Calculated properties

Compound; Symmetry; Method; Remark; E_form [eV atom⁻¹]; experiment
rhombohedral lanthanum ferrite; R-3c; vdW-DF-C09; doubtful: it includes the strain energy of another functional's geometry; -2.66; LaFeO3 (Pnma): formation enthalpy = -1351 kJ/mol (compiled experimental thermochemistry)
Be4Te3O; P-43m; SevenNet-0 (machine-learned potential); -; -0.70; -
CaZrIr2Al; I-4m2; SOGGA11; -; -0.85; -
MgPb2SnSe4; P2/m; MACE-MPA-0 (machine-learned potential); -; -0.67; -